Computed values

compound	symmetry	case	method	remark	result	measured
orthorhombic Mn2Ru3	Immm	(001) surface, 6.6 Å slab	PBE	not the ground state	WF 4.25 eV	-
α-quartz silicon(IV) oxide	-	-	rigid-ion Morse (force field)	-	volume per atom 12.7 Å³ per atom	volume 12.57 Å³/atom (diffraction)